formula  symmetry  case  experiment  functional  remark  result
SnSiGe2  Fmm2  -  -  GFN1-xTB (tight binding)  -  atomic volume 26.7 Å^3/atom
Fe3Ir6GeSi2  P-3m1  -  -  MACE-MPA-0 (machine-learned potential)  -  enthalpy of formation -0.14 eV atom⁻¹
C49 TiSi2  Cmcm  +1.5% uniaxial strain along [010]  -  PBE  -  near-Fermi-level density of states (DOS, window half-width ≈ 0.2 eV) 0.262 states/eV per atom
Cr2FeCoO6  R3  +1% (11-20) biaxial strain  -  PBEsol  -  largest on-site spin moment 3.417 μB; energy difference ΔE with respect to the unstrained lattice 1.522 meV per atom; mean in-plane stress σ_∥ (positive = tensile) 2.706 GPa
Ga3AlP3As  P3m1  -  -  PBEsol  doubtful  ε_s 12.5
WTiO4  Cmmm  +2% biaxial strain in the (010) plane  -  PBEsol  -  atomic volume 11.1 Å^3/atom
LaBiFe2O6  R3  +0.8% biaxial strain in the (0001) plane  -  PET-OMat-S (machine-learned potential)  -  atomic volume 12.8 Å^3/atom
Rb2VOF4  Cmcm  -  -  PBE+U  -  magnetic moment per atom 0.12 μB per atom
Li2Co3NbO8  R-3m  -1% [1-100] uniaxial strain  -  PBE  doubtful  harmonic average of the effective mass of holes over crystal directions 2.658 mₑ
TaWCN  Pmm2  -  -  PBE  -  unit cell dimension a 2.870 Å; b lattice parameter 2.946 Å; unit-cell parameter c 5.095 Å; ρ 15.07 g/cm3; mean nearest-neighbour (NN) spacing 2.221 Å
Ga2AlP3  Imm2  -  -  HSE06@PBE  -  calculated band gap E_g 2.28 eV
ordered In0.75Al0.25P  P-4m2  -  In0.75Al0.25P (alloy, P63mc): band gap = 2.05 eV (nanostructure, 300 K, cathodoluminescence)  HSE06@PBE  -  calculated smallest valence-to-conduction band gap at the same k-point 1.888 eV
BaSrHf2O6  P4/mmm  -1% uniaxial strain along [010]  -  PBE  -  energy difference ΔE with respect to the unstrained lattice 1.163 meV per atom; σ (uniaxial, tension positive) -2.425 GPa
NiNbSe4  -  two-dimensional structure  -  LDA (VWN)  -  near-Fermi-level density of states (DOS, window half-width ≈ 0.2 eV) 0.391 states/eV per atom
RbWAs2F  P4/mmm  -  -  r2SCAN  -  near-Fermi-level density of states (DOS, window half-width ≈ 0.2 eV) 0.554 states/eV per atom
ordered Sn2.5Ge0.5C2  P3m1  -  -  PBEsol  -  atomic volume 18.3 Å^3/atom
BaSnTi2O6  Pmm2  -  -  PBEsol  doubtful  ε_∞ (isotropic average) 6.820; isotropically averaged refractive index n(λ → ∞) 2.611
cubic cesium hexafluoroaluminate  Fm-3m  +2% [111] uniaxial strain  unstrained Cs3AlF6 (Fm-3m): volume = 20.26 Å³/atom (diffraction)  RPBE  -  atomic volume 22.2 Å^3/atom
WCoGe  P-62m  antiferromagnetic order between adjacent (0001) planes  -  PBEsol  -  near-Fermi-level density of states (DOS, window half-width ≈ 0.4 eV) 1.130 states/eV per atom; largest on-site spin moment 0.000 μB
NiAg3  Cmmm  -  -  PET-OMat-S (machine-learned potential)  -  G_H 32.96 GPa; Young's modulus E in the Hill approximation 89.76 GPa; Poisson's ratio (Hill) 0.361; longitudinal sound speed in the polycrystalline material 3.912 km/s; transverse elastic wave velocity in the polycrystal 1.822 km/s; elastic Debye temperature θ_D 242.5 K
rock-salt MnS  Fm-3m  on the lattice of CdS  -  PBEsol  -  magnetic moment per atom 2.45 μB per atom
1T-HfSe2  P-3m1  -3% biaxial strain in the (0001) plane  -  r2SCAN+rVV10  -  atomic volume 24.0 Å^3/atom
CoFe  Cmmm  -  CoFe (wairauite, Pm-3m): density = 8.2 g/cm³  PBEsol  -  ρ 8.714 g/cm3; mean nearest-neighbour (NN) spacing 2.413 Å; unit cell dimension a 2.779 Å; b lattice parameter 3.990 Å; unit-cell parameter c 3.945 Å; shortest Co–X distance (X any atom) 2.413 Å
ordered Ga0.75Al0.25P  Amm2  pressure: 1.5 GPa  -  LDA  doubtful  m_e* 0.42 mₑ
Se3MoO12  P4mm  -  -  PBEsol  -  near-Fermi-level density of states (DOS, window half-width ≈ 0.4 eV) 0.234 states/eV per atom
Pt3Cd3Ga2  Pmm2  pressure: 4 GPa  -  PET-MAD-S 1.6 (machine-learned potential)  -  atomic volume 16.5 Å^3/atom
B2AlSb3  Imm2  -  -  PBE  -  lowest zone-centre optic mode frequency (negative when imaginary) 69.58 1/cm
SnGeSi4  Imm2  -1.5% biaxial strain in the (001) plane  -  PBEsol  -  lowest zone-centre optic mode frequency (negative when imaginary) 68.35 1/cm
zinc germanium nitride  P21/c  -  -  PBE  -  min. Zn–1NN distance 2.004 Å; maximum first-shell bond length around zinc 2.106 Å
HfZrSn2Se8  -  two-dimensional structure, keeping the HfZrSn2S8 lattice  -  PBEsol  -  harmonic average of the effective mass of holes over crystal directions 0.225 mₑ
ordered Hf0.75Zr0.25  Pmm2  +2.4% biaxial strain parallel to (010), zero out-of-plane strain  -  PBEsol  without LO-TO splitting  ω_max(Γ) 152 1/cm
Cs2KCrF7  P4/mbm  -  -  PBE+U  -  calculated E_g sampled on the k-grid (possibly larger than the full-zone gap, set to 0 when less than 0.1 eV) 0.82 eV